DFT results

CsScGeBr6 (No. 149), sheared by +3% between the [11-20] and [0001] axes by HSE06 => computed direct gap E_g,dir 3.919 eV
GaBrCl2 (No. 1), at the lattice parameters of InBrCl2 by GLLB-SC => computed direct gap E_g,dir 4.570 eV
BN (F-43m), -1.2% uniaxial strain along [001] by PBEsol => computed direct gap E_g,dir 8.688 eV; vs expt.: BN (hexagonal (h-BN), P63/mmc): smallest direct gap 6.45 eV (film, doped, 300 K, photocurrent excitation spectroscopy)
In2AlGaP2Sb2 (Pm) by HSE06 => computed direct gap E_g,dir 0.706 eV
Sc3InAl2N6 (No. 164) by HSE06 => computed direct gap E_g,dir 3.281 eV
B2NP (No. 115), uniaxial [001] strain of +2% by HSE06 => computed direct gap E_g,dir 1.528 eV
Cs2BaCaZnSe4 (No. 8), (010) biaxial strain, ε_∥ = +3%, ε_⊥ = 0 by DD-r2SCANH => computed direct gap E_g,dir 3.446 eV
alpha-quartz silica (No. 154) by HSE06 => computed direct gap E_g,dir 7.900 eV; vs expt.: SiO2 (P42/mnm): optical gap 8.75 eV (single crystal, 290 K, optical absorption threshold)
Cd2GeS4 (I-4), on the lattice of Cd2GeSe4 by RS-DDH => computed direct gap E_g,dir 2.818 eV
ZrHfGe2O8 (Immm), at 5 GPa by WC => computed direct gap E_g,dir 1.542 eV
Y2ZnGeN4 (I-4), on the lattice of Sc2ZnGeN4 by B1WC => computed direct gap E_g,dir 3.792 eV
K3AlP2 (No. 72) by WC => computed direct gap E_g,dir 0.868 eV
MgI2 (magnesium iodide) (No. 166) by PBEsol+D3(BJ) => computed direct gap E_g,dir 3.480 eV
CuPbAsO4 (P-1) by DD-RSH-CAM => computed direct gap E_g,dir 4.680 eV
full-Heusler TiRu2Si by HSE06 => computed direct gap E_g,dir 1.261 eV
GeSiN2O (Cm) by LDA => computed direct gap E_g,dir 3.968 eV
BaAs (No. 189), at the lattice parameters of BaSb by r2SCAN => computed direct gap E_g,dir 0.752 eV
Ca2MgN2 (No. 12), -0.5% (001) biaxial strain by HSE06 => computed direct gap E_g,dir 1.192 eV, strain energy per atom 0.431 meV atom⁻¹, average in-plane normal stress (+ tensile, − compressive) -0.804 GPa
Au2SiSe3 (No. 36) by DD-RSH-CAM => computed direct gap E_g,dir 2.858 eV
SrZnSi2N4 (No. 82), at the lattice parameters of CaZnSi2N4 by WC => computed direct gap E_g,dir 2.353 eV
InB3N4 (No. 8), -1% (001) biaxial strain by revTPSS => computed direct gap E_g,dir 0.458 eV
CsBaCO3F (No. 187) by r2SCAN => computed direct gap E_g,dir 4.758 eV
pyrite-type zinc peroxide by QSGW => computed direct gap E_g,dir 6.494 eV
MgLu2SnO6 (R-3), on the lattice of MgLa2SnO6 by r2SCAN => computed direct gap E_g,dir 4.142 eV